Simulation summary

We ran r²SCAN on Co4Al5Si (C2/m, #12) and found that its volume is 13.0 Å³/atom.

As measured, BaMgSi (P4/nmm) has a volume of 27.88 Å³/atom (diffraction). We ran GGA-PBEsol on BaMgSi (Pnma, #62) and found that its volume is 26.7 Å³/atom.